Calculated properties

Task: estimate the r2SCAN result for orthorhombic Mn<sub>5</sub>GeSi<sub>2</sub> (Amm2).
Answer: maximum atomic magnetic moment μ<sub>max</sub> 3.32 μB, saturation magnetization 1.60 T, absolute spin polarisation at the Fermi level 7 % and E(lowest non-FM order) − E(FM) 32 meV per magnetic atom

Task: estimate the r2SCAN result for tetragonal spinel CdMn<sub>2</sub>O<sub>4</sub>.
Answer: maximum atomic magnetic moment μ<sub>max</sub> 3.25 μB, saturation magnetization 0.00 T and E(lowest non-FM order) − E(FM) -61 meV per magnetic atom

Task: estimate the r2SCAN result for HoMnAl (Imma) (remark: 4f moments left out).
Answer: maximum atomic magnetic moment μ<sub>max</sub> 3.76 μB, saturation magnetization 0.00 T, absolute spin polarisation at the Fermi level 0.00 % and E(lowest non-FM order) − E(FM) -60 meV per magnetic atom

Task: estimate the r2SCAN result for hexagonal La<sub>3</sub>MnFeS<sub>7</sub> (lanthanum manganese iron sulfide) (P6<sub>3</sub>).
Answer: maximum atomic magnetic moment μ<sub>max</sub> 4.23 μB, saturation magnetization 0.00 T and E(lowest non-FM order) − E(FM) -75 meV per magnetic atom

Q: What does r²SCAN+U give for triclinic Li<sub>2</sub>Fe<sub>3</sub>F<sub>8</sub> (lithium iron fluoride) (P-1)?
A: The maximum atomic magnetic moment μ<sub>max</sub> is 3.45 μB, the saturation magnetization is 0.32 T and the E(lowest non-FM order) − E(FM) is -14 meV per magnetic atom.

Q: What does r2SCAN give for monoclinic Dy<sub>3</sub>Co<sub>2</sub>Ge<sub>4</sub> (dysprosium cobalt germanide) (C2/m) (remark: 4f moments left out)?
A: The maximum atomic magnetic moment μ<sub>max</sub> is 1.19 μB, the saturation magnetization is 0.00 T, the absolute spin polarisation at the Fermi level is 0.00 % and the E(lowest non-FM order) − E(FM) is -21 meV per magnetic atom.

Q: What does r²SCAN+U give for monoclinic Dy<sub>2</sub>MnPdO<sub>6</sub> (dysprosium manganese palladium oxide) (P2<sub>1</sub>/c) (remark: 4f moments left out)?
A: The maximum atomic magnetic moment μ<sub>max</sub> is 2.70 μB, the saturation magnetization is 0.00 T and the E(lowest non-FM order) − E(FM) is -1 meV per magnetic atom.

As measured, Bi2CuO4 (P4/ncc) has an ordered moment of 0.85 μB (for Cu, by neutron diffraction).
Task: estimate the r2SCAN result for Bi2CuO4 (P4/ncc).
Answer: maximum atomic magnetic moment μ<sub>max</sub> 0.61 μB, saturation magnetization 0.00 T and E(lowest non-FM order) − E(FM) -11 meV per magnetic atom

Task: estimate the r2SCAN result for C15 NbCo<sub>2</sub>.
Answer: maximum atomic magnetic moment μ<sub>max</sub> 1.60 μB, saturation magnetization 1.00 T, absolute spin polarisation at the Fermi level 4 % and E(lowest non-FM order) − E(FM) 67 meV per magnetic atom

Q: What does r²SCAN+U give for Li5Cr2V3O10 (P-1)?
A: The maximum atomic magnetic moment μ<sub>max</sub> is 2.34 μB, the saturation magnetization is 0.00 T and the E(lowest non-FM order) − E(FM) is -59 meV per magnetic atom.

Q: What does r2SCAN give for cubic HgMn<sub>2</sub>Te<sub>4</sub> (mercury manganese telluride) (Fd-3m)?
A: The maximum atomic magnetic moment μ<sub>max</sub> is 4.13 μB, the saturation magnetization is 0.45 T, the absolute spin polarisation at the Fermi level is 97 % and the E(lowest non-FM order) − E(FM) is 64 meV per magnetic atom.

Q: What does r²SCAN+U give for W10O29 (P2/m) (remark: the magnetic order is undecided)?
A: The maximum atomic magnetic moment μ<sub>max</sub> is 0.08 μB, the saturation magnetization is 0.01 T and the absolute spin polarisation at the Fermi level is 7 %.

When Fe3Co7 (Im-3m) is measured, the saturation magnetisation is 1.933 T (298 K).
Q: What does r2SCAN give for Fe3Co7 (C2/m)?
A: The maximum atomic magnetic moment μ<sub>max</sub> is 3.01 μB, the saturation magnetization is 2.29 T, the absolute spin polarisation at the Fermi level is 62 % and the E(lowest non-FM order) − E(FM) is 139 meV per magnetic atom.

Task: estimate the HSE06 result for cubic Rb<sub>2</sub>NaCrCl<sub>6</sub> (rubidium sodium chromium chloride) (Fm-3m).
Answer: maximum atomic magnetic moment μ<sub>max</sub> 2.76 μB, saturation magnetization 0.00 T and E(lowest non-FM order) − E(FM) -1 meV per magnetic atom

Q: What does r²SCAN+rVV10 give for hexagonal Fe-Ga-Al compound FeGa<sub>2</sub>Al<sub>6</sub> (P-62m)?
A: The maximum atomic magnetic moment μ<sub>max</sub> is 0.92 μB, the saturation magnetization is 0.00 T, the absolute spin polarisation at the Fermi level is 0.00 % and the E(lowest non-FM order) − E(FM) is -18 meV per magnetic atom.

Q: What does r²SCAN+U give for orthorhombic TiVO<sub>4</sub> (titanium vanadium oxide) (Amm2)?
A: The maximum atomic magnetic moment μ<sub>max</sub> is 0.79 μB, the saturation magnetization is 0.19 T and the E(lowest non-FM order) − E(FM) is 1 meV per magnetic atom.